At the PBEsol level, L12 Au3Cu shows a volume of 16.0 Å³/atom. Experiment gives it a volume of 17.07 Å³/atom (diffraction). At the PBEsol level, Mn2B [I4/mcm] (+3% uniaxial strain along [100]) shows a volume of 8.7 Å³/atom. Experiment gives unstrained Mn2B (I4/mcm) a volume of 9.29 Å³/atom (diffraction). According to PBEsol, Pd2Ge [P4/nmm] (-1.2% biaxial strain in the (001) plane) has a volume of 14.9 Å³/atom. According to PET-OMAD-S (machine-learned potential), LaCuAuSn2 [I-4m2, no. 119] has a volume of 22.6 Å³/atom. According to vdW-DF-C09, PdSn4 [Ccce, no. 68] has a volume of 24.3 Å³/atom. When it is measured, the volume is 23.55 Å³/atom (diffraction). At the LDA level, CuSbTe3 [Cmc2_1, no. 36] shows a volume of 30.0 Å³/atom. According to HSE06, Cd3Be2Se4Te [R3m, no. 160] (+2% [0001] uniaxial strain) has a volume of 25.4 Å³/atom. At the BEEF-vdW level, BaZn2P2 [P-3m1, no. 164] shows a volume of 22.7 Å³/atom. Experimentally, BaZn2P2 (I4/mmm) has a volume of 21.37 Å³/atom (diffraction). At the PBEsol level, MnP (manganese monophosphide) [Pnma, no. 62] shows a volume of 11.5 Å³/atom. When MnP (Pnma) is measured, the volume is 12.34 Å³/atom (diffraction). At the HSE06+D3(BJ) level, 1T-NbS2 [P-3m1] (at 2 GPa) shows a volume of 17.2 Å³/atom. At the optB88-vdW level, Al2GeS [I-42d, no. 122] shows a volume of 22.5 Å³/atom. According to PET-MAD-S 1.6 (machine-learned potential), NbNiGe [Pnma] has a volume of 14.2 Å³/atom. According to HISS, NpRh2Ge2 [I4/mmm] has a volume of 17.8 Å³/atom. At the PET-OMAD-S+D3(BJ) (machine-learned potential) level, Ga2TeSe [P-3m1, no. 164] shows a volume of 25.4 Å³/atom. At the PBEsol level, YAuSnS3 [Cmcm, no. 63] shows a volume of 23.4 Å³/atom. According to PBEsol, DyCu2Pb2 [I4/mmm, no. 139] has a volume of 22.0 Å³/atom. At the PET-OMat-S+D3(BJ) (machine-learned potential) level, α-Bi2SeO5 [Aem2, no. 39] (ε_biax = +4.5% in the (010) plane) shows a volume of 17.0 Å³/atom. In the lab, unstrained Bi2SeO5 (Aem2) shows a volume of 15.91 Å³/atom (293 K, diffraction). At the r2SCAN level, Be3Hg3SeTe5 [P3m1, no. 156] shows a volume of 27.8 Å³/atom. At the PBEsol level, In4Al3NP6 [R3m, no. 160] shows a volume of 21.7 Å³/atom. At the r2SCAN level, SrLa2Pd9 [R-3m] (at 8 GPa) shows a volume of 18.2 Å³/atom. According to PET-MAD-S 1.6 (machine-learned potential), Co3Ir2Si5 [C2/m, no. 12] (-0.8% [100] uniaxial strain) has a volume of 11.9 Å³/atom. According to rVV10, C26H16Te2 [P2/c, no. 13] has a volume of 11.3 Å³/atom. At the PBEsol level, Cs2TlCl5 [I4mm, no. 107] shows a volume of 35.6 Å³/atom. In the lab, Cs2TlCl5 (Pnma) shows a volume of 32.49 Å³/atom (diffraction). According to rVV10, C5H4N2Se2 [P2_1/m, no. 11] has a volume of 12.0 Å³/atom.